{"formula": "MnRu2Sb", "sg": "R-3m", "xc": "DFT (PBEsol)", "crystallographic density D_x [g/cm3]": 10.75, "mean NN distance [Å]": 2.654, "a-axis length [Å]": 4.358, "cell parameter along the c axis [Å]": 10.67, "average of the 8 shortest interatomic distances from the Sb site [Å]": 2.669}
{"formula": "trigonal GaGeIO₆", "sg": "P312", "xc": "r2SCAN meta-GGA", "crystallographic density D_x [g/cm3]": 5.454, "mean NN distance [Å]": 1.954, "a-axis length [Å]": 5.110, "cell parameter along the c axis [Å]": 4.917, "average of the 6 shortest interatomic distances from the Ge site [Å]": 2.346}
{"formula": "cubic AlO₆Sr₂V", "sg": "Fm3̄m", "xc": "DFT (PBEsol)", "crystallographic density D_x [g/cm3]": 5.350, "mean NN distance [Å]": 2.040, "a-axis length [Å]": 7.568, "average of the 6 shortest interatomic distances from the V site [Å]": 1.877}
{"formula": "monoclinic AuSn₂", "sg": "C2/m", "lab value": "AuSn2 (ε, orthorhombic, Pbca): density = 10.07 g/cm³", "xc": "DFT (PBEsol)", "crystallographic density D_x [g/cm3]": 10.36, "mean NN distance [Å]": 2.852, "a-axis length [Å]": 5.508, "lattice constant b [Å]": 10.73, "cell parameter along the c axis [Å]": 5.217, "angle β between the conventional lattice vectors a and c [°]": 115.5}
{"formula": "orthorhombic NiRhSr", "sg": "Imma", "xc": "r2SCAN meta-GGA", "crystallographic density D_x [g/cm3]": 7.785, "mean NN distance [Å]": 2.784, "a-axis length [Å]": 5.232, "lattice constant b [Å]": 5.454, "cell parameter along the c axis [Å]": 7.451, "average of the 6 shortest interatomic distances from the Rh site [Å]": 2.678}
{"formula": "tetragonal LaNi₂P₂", "sg": "I4/mmm", "lab value": "a = 4.01, c = 9.604 Å (295 K, X-ray diffraction)", "xc": "DFT (PBEsol)", "crystallographic density D_x [g/cm3]": 7.089, "mean NN distance [Å]": 2.439, "a-axis length [Å]": 3.961, "cell parameter along the c axis [Å]": 9.502, "average of the 16 shortest interatomic distances from the La site [Å]": 3.078}
{"formula": "monoclinic AsGe₂Hg₂Sb₃", "sg": "C2", "xc": "r2SCAN meta-GGA", "crystallographic density D_x [g/cm3]": 6.845, "mean NN distance [Å]": 2.595, "a-axis length [Å]": 13.58, "lattice constant b [Å]": 6.299, "cell parameter along the c axis [Å]": 6.267, "angle β between the conventional lattice vectors a and c [°]": 116.7}
{"formula": "orthorhombic Hf₄N", "sg": "Cmmm", "xc": "r2SCAN meta-GGA", "crystallographic density D_x [g/cm3]": 13.05, "mean NN distance [Å]": 2.228, "a-axis length [Å]": 7.478, "lattice constant b [Å]": 7.599, "cell parameter along the c axis [Å]": 3.261, "avg. 1NN shell distance (Hf site) [Å]": 2.233}
{"formula": "RaCu2Cl6", "sg": "Immm", "xc": "DFT (PBEsol)", "crystallographic density D_x [g/cm3]": 4.374, "mean NN distance [Å]": 2.359, "a-axis length [Å]": 5.097, "lattice constant b [Å]": 5.421, "cell parameter along the c axis [Å]": 15.55, "average of the 6 shortest interatomic distances from the Cu site [Å]": 2.477}
{"formula": "orthorhombic Nb₄Pt", "sg": "Fmmm", "xc": "r2SCAN meta-GGA", "crystallographic density D_x [g/cm3]": 10.82, "mean NN distance [Å]": 2.773, "a-axis length [Å]": 3.494, "lattice constant b [Å]": 4.360, "cell parameter along the c axis [Å]": 22.83, "average of the 12 shortest interatomic distances from the Pt site [Å]": 2.868}
{"formula": "rhombohedral AsAuSn", "sg": "R3m", "xc": "r2SCAN meta-GGA", "crystallographic density D_x [g/cm3]": 7.356, "mean NN distance [Å]": 2.484, "a-axis length [Å]": 4.039, "cell parameter along the c axis [Å]": 18.72, "average of the 4 shortest interatomic distances from the Sn site [Å]": 2.620}
{"formula": "monoclinic In₄N₃P", "sg": "Pm", "xc": "r2SCAN meta-GGA", "crystallographic density D_x [g/cm3]": 6.196, "mean NN distance [Å]": 2.211, "a-axis length [Å]": 6.016, "lattice constant b [Å]": 3.685, "cell parameter along the c axis [Å]": 6.436, "angle β between the conventional lattice vectors a and c [°]": 90.49}
{"formula": "orthorhombic Al₂Cu₅Zn", "sg": "Cmmm", "xc": "r2SCAN meta-GGA", "crystallographic density D_x [g/cm3]": 7.330, "mean NN distance [Å]": 2.494, "a-axis length [Å]": 6.370, "lattice constant b [Å]": 7.855, "cell parameter along the c axis [Å]": 3.958, "average of the 12 shortest interatomic distances from the Cu site [Å]": 2.621}
{"formula": "orthorhombic MgTe₃Zn₂", "sg": "Cmc2₁", "xc": "r2SCAN meta-GGA", "crystallographic density D_x [g/cm3]": 4.920, "mean NN distance [Å]": 2.672, "a-axis length [Å]": 4.383, "lattice constant b [Å]": 23.03, "cell parameter along the c axis [Å]": 7.195, "average of the 4 shortest interatomic distances from the Te site [Å]": 2.700}
{"formula": "rhombohedral BiHg₄P₂Rb", "sg": "R3̄m", "xc": "r2SCAN meta-GGA", "crystallographic density D_x [g/cm3]": 8.331, "mean NN distance [Å]": 2.766, "a-axis length [Å]": 4.427, "cell parameter along the c axis [Å]": 40.83, "avg. 1NN shell distance (Hg site) [Å]": 2.577}
{"formula": "monoclinic LiO₂Sb", "sg": "C2/c", "xc": "r2SCAN meta-GGA", "crystallographic density D_x [g/cm3]": 4.162, "mean NN distance [Å]": 1.981, "a-axis length [Å]": 6.963, "lattice constant b [Å]": 9.184, "cell parameter along the c axis [Å]": 5.261, "angle β between the conventional lattice vectors a and c [°]": 130.3}